Calculations on Ba1 Ge1 In2 Mg1 [Imm2, orthorhombic] with hybrid DFT (HSE06) (remark: without LO-TO splitting) yield a highest optical phonon frequency at Γ of 218 1/cm.

Calculations on As1 Bi1 Mg2 O6 [Cmcm, orthorhombic] with r2SCAN+D3(BJ) (remark: doubtful: it includes the strain energy of another functional's geometry) yield an E_f of -2.11 eV atom⁻¹.

Calculations on Li2CdPbO4 [I-42m] with TASK (remark: doubtful) yield a reciprocal of the direction-averaged inverse hole effective mass of 1.291 m_0.

With DFT (PBEsol), we obtain for InAl3AsP3 [R3m] an atomic volume of 22.2 Å³ per atom.

Calculations on ordered Si0.5Ge0.5 [P-6m2, hexagonal] (+1.2% shear strain between [0001] and [11-20]) with DFT (LDA) yield a softest optical mode frequency at q = 0 (negative if unstable) of 61.24 1/cm.

Calculations on C2 N2 V1 Zr3 [R-3m, rhombohedral] with PET-OMat-S (machine-learned potential) (remark: not the ground state) yield a G_Hill of 147.3 GPa, an isotropic Young's modulus in the Voigt–Reuss–Hill (VRH) scheme of 362.5 GPa, an elastic constant C11 of 407.7 GPa, an elastic constant C12 of 131.2 GPa, an elastic constant C13 of 129.8 GPa and an elastic constant C33 of 419.0 GPa.

Calculations on Au2 La1 Si2 [I4/mmm, tetragonal] with DFT (PBEsol) yield an electronic density of states near the Fermi level (within about 0.2 eV) of 0.389 states/eV per atom, a direction-averaged Drude plasma frequency of 5.163 eV, a free-carrier plasma energy in the ab plane of 5.615 eV, an intraband plasma energy for polarisation parallel to the c axis of 4.116 eV, a directionally averaged resistivity–mean free path product of 14.20 10⁻¹⁶ Ω m² and an in-plane ρλ product of 12.16 10⁻¹⁶ Ω m².

Calculations on Ag1 Au1 Pt2 Zr8 [I4/mmm, tetragonal] with hybrid DFT (HSE06) yield an electronic density of states near the Fermi level (within about 0.4 eV) of 0.465 states/eV per atom and a highest Gamma-point phonon wavenumber of the calculated cell of 240.4 1/cm.

Calculations on Bi1 Cu1 Sn1 [F-43m, cubic] with DFT (LDA) yield an elastic constant C11 of 114.8 GPa, an elastic constant C12 of 53.89 GPa and an elastic constant C44 of -1.29 GPa.

Calculations on Bi2OS2 [P4/nmm] with DFT (LDA) yield a calculated band gap of 0.81 eV. Experimentally, it has a band gap of 0.99 eV (tetragonal layered, CeOBiS2 type, powder, diffuse reflectance).

Calculations on Al1 Cu1 Ir1 Ni1 [F-43m, cubic] with N12 (remark: without LO-TO splitting) yield a highest optical phonon frequency at Γ of 317 1/cm.

Calculations on Al1 Ba2 O6 Ru1 [Fm-3m, cubic] (+3% shear strain between [110] and [001]) with DFT (PBEsol) (remark: not the ground state) yield a softest optical mode frequency at q = 0 (negative if unstable) of 130.8 1/cm.

Calculations on Ru3 V2 [I4/mmm, tetragonal] with WC yield a calculated band gap of 0.00 eV.

Calculations on Al4 As1 Ga1 Sb4 [R3m, rhombohedral] (+1.5% biaxial strain in the (0001) plane) with HISS yield a calculated direct gap Eg,dir of 0.642 eV, a ΔE vs. the undeformed cell of 5.248 meV per atom and a mean biaxial stress (tension positive) of 2.002 GPa.

Calculations on Br2 Cl4 Pd1 Se2 [P-1, triclinic] (at 2 GPa) with HISS+SOC yield a calculated band gap of 2.83 eV.

Calculations on Au1 La1 Zn1 [P-6m2, hexagonal] with PET-OMat-S (machine-learned potential) yield a softest optical mode frequency at q = 0 (negative if unstable) of 81.83 1/cm.